DFT-PBE predicts that CaClF in P6<sub>3</sub>/mmc (-0.75% strain applied along the [1-100] axis) has a CBM effective mass of 0.56 m0.

PET-OMat-S (machine-learned potential) gives LaAlO3 in Imma (-3% biaxial strain in the (001) plane, other dimensions held) a strain-induced change in total energy of 30.45 meV/atom and a mean in-plane stress σ<sub>∥</sub> (positive = tensile) of -15.82 GPa.

PET-OMat-S (machine-learned potential) gives In<sub>3</sub>NSb<sub>2</sub> in P3m1 an atomic volume of 29 Å^3/atom.

DFT (r2SCAN) predicts that BaPtSb in P-6m2 has a calculated energy band gap of 0.0 eV. Measurements on it find a band gap of 0 eV (a metal, no gap).